{"compound": "O4 Si1 Ti1", "space_group": "I-4m2, No. 119", "method": "DFT-PBEsol", "volume [Å³ per atom]": 10}
{"compound": "Ra1 S1 Sr1 Te1", "space_group": "R3m, No. 160", "system": "+3% uniaxial strain along [0001]", "method": "DFT-PBEsol", "volume [Å³ per atom]": 36}
{"compound": "Cd1 Mg2 Te6 Zn3", "space_group": "P3m1, No. 156", "method": "DFT (LDA)", "volume [Å³ per atom]": 30}
{"compound": "Cu2 Mg1 Zn3", "space_group": "Cmmm, No. 65", "method": "SevenNet-l3i5 (machine-learned potential)", "volume [Å³ per atom]": 15}
{"compound": "Pt2 V1 W1", "space_group": "C2/m, No. 12", "method": "DFT-PBEsol", "volume [Å³ per atom]": 14}
{"compound": "Cl1 Si2", "space_group": "R-3m, No. 166", "method": "DFT (LDA)", "volume [Å³ per atom]": 22}
{"compound": "Br1 Cl1 P2 Sr4", "space_group": "P2/m, No. 10", "method": "r2SCAN+D3(BJ)-ATM", "volume [Å³ per atom]": 31}
{"compound": "Al1 O4 V1", "space_group": "F-43m, No. 216", "system": "-1% biaxial strain in the (001) plane", "method": "MS2", "volume [Å³ per atom]": 21}
{"compound": "As2 Bi1 Sb1", "space_group": "R3m, No. 160", "method": "r2SCAN+rVV10", "volume [Å³ per atom]": 28}
{"compound": "rocksalt PbSe", "space_group": "Fm-3m, No. 225", "experiment": "volume 28.71 Å³/atom (diffraction)", "method": "B3LYP", "volume [Å³ per atom]": 31}
{"compound": "Bi1 P1 Sc2", "space_group": "P63/mmc, No. 194", "system": "at 2 GPa", "method": "vdW-DF3-opt1", "volume [Å³ per atom]": 21}
{"compound": "As2 In4 N1 P1", "space_group": "P3m1, No. 156", "system": "+3% biaxial strain in the (10-10) plane", "method": "r2SCAN+SOC", "volume [Å³ per atom]": 25}
{"compound": "In1 W1 Zr2", "space_group": "P4/mmm, No. 123", "method": "MS-PBEl", "volume [Å³ per atom]": 20}
{"compound": "Cd1 Mg2 O4 Zn1", "space_group": "P-4m2, No. 115", "system": "-1% uniaxial strain along [001]", "method": "BLYP", "volume [Å³ per atom]": 14}
{"compound": "V2AlC MAX phase", "space_group": "P63/mmc", "method": "HISS", "volume [Å³ per atom]": 11}
{"compound": "Al2 Ni3 Pd1 Ti2", "space_group": "P-4m2, No. 115", "method": "r2SCAN+rVV10", "volume [Å³ per atom]": 13}